{"compound": "Pt2Cu3Ga2", "space_group": "R3m", "method": "PET-OMAD-S (machine-learned potential)", "K_0 [GPa]": 153}
{"compound": "NaLiSn₂Cl₆ (sodium lithium tin chloride)", "space_group": "R3", "method": "r²SCAN", "K_0 [GPa]": 11}
{"compound": "Sn₂Pb₃Si₃ (tin lead silicide)", "space_group": "Amm2", "method": "SevenNet-l3i5 (machine-learned potential)", "K_0 [GPa]": 45}
{"compound": "intermetallic Ti₈Sn", "space_group": "I4/mmm", "method": "PET-MAD-S 1.6 (machine-learned potential)", "K_0 [GPa]": 99}
{"compound": "Nb₂AlC MAX phase", "space_group": "P6₃/mmc", "method": "SevenNet-0 (machine-learned potential)", "K_0 [GPa]": 158, "experiment": "bulk modulus 208 GPa (powder, synchrotron X-ray diffraction in diamond-anvil cell)"}
{"compound": "intermetallic FePtPd₁₄", "space_group": "Amm2", "method": "EAM (force field)", "K_0 [GPa]": 195}
{"compound": "Mn₃Ge (manganese germanide)", "space_group": "Pm3̄m", "method": "r²SCAN", "remark": "doubtful", "K_0 [GPa]": 129, "experiment": "Mn3Ge (hexagonal kagome, antiferromagnetic, P63/mmc): bulk modulus 65.9 GPa (single crystal, 300 K, resonant ultrasound spectroscopy)"}
{"compound": "Co4Pd", "space_group": "R-3m", "method": "MACE-MPA-0 (machine-learned potential)", "K_0 [GPa]": 185}
{"compound": "intermetallic LaMn₂Sn₂", "space_group": "I4/mmm", "method": "PET-OMat-S (machine-learned potential)", "K_0 [GPa]": 53}
{"compound": "VMo₅N₃ (vanadium molybdenum nitride)", "space_group": "P3m1", "method": "PET-OMAD-S (machine-learned potential)", "K_0 [GPa]": 305}
{"compound": "CsK3S2", "space_group": "P-4m2", "method": "GGA-PBEsol", "K_0 [GPa]": 19}
{"compound": "Sr2RuPt3Si4", "space_group": "P-4m2", "method": "r²SCAN", "K_0 [GPa]": 126}
{"compound": "La₂In₂Ge₂O", "space_group": "I4/mmm", "method": "r²SCAN", "K_0 [GPa]": 65}
{"compound": "intermetallic Ti₃NbFe₂", "space_group": "P4/mmm", "method": "r²SCAN", "K_0 [GPa]": 176}
{"compound": "Ni2CuIn2", "space_group": "P3m1", "method": "HSE06", "K_0 [GPa]": 110}
{"compound": "Ba₂ScAgO₄ (barium scandium silver oxide)", "space_group": "P4/mmm", "method": "HSE06", "K_0 [GPa]": 89}
{"compound": "intermetallic NiCo₃Al₄", "space_group": "P4/mmm", "method": "GGA-PBEsol", "K_0 [GPa]": 187}
{"compound": "intermetallic MoWAl₆", "space_group": "C2/m", "method": "MACE-MPA-0 (machine-learned potential)", "remark": "doubtful: it relaxed to a cell whose proportions differ from the given one's by over 8%", "K_0 [GPa]": 151}
{"compound": "AgCu₂I₄ (silver copper iodide)", "space_group": "P4̄2m", "method": "MACE-MPA-0 (machine-learned potential)", "K_0 [GPa]": 18}
{"compound": "intermetallic MoPt₃", "space_group": "Pmmn", "method": "GGA-PBEsol", "K_0 [GPa]": 302}
{"compound": "intermetallic Ta₂Mo₂AgCu₃", "space_group": "P4mm", "method": "PET-OMat-S (machine-learned potential)", "K_0 [GPa]": 160}
{"compound": "intermetallic CoPd₂Cu₄", "space_group": "R3m", "method": "EAM (force field)", "K_0 [GPa]": 145}
{"compound": "LuVN₂ (lutetium vanadium nitride)", "space_group": "P6₃/mmc", "method": "r²SCAN", "K_0 [GPa]": 248}
{"compound": "intermetallic Co₈Pt", "space_group": "I4/mmm", "system": "on the lattice of Co8Ni", "method": "MACE-MPA-0 (machine-learned potential)", "K_0 [GPa]": 306}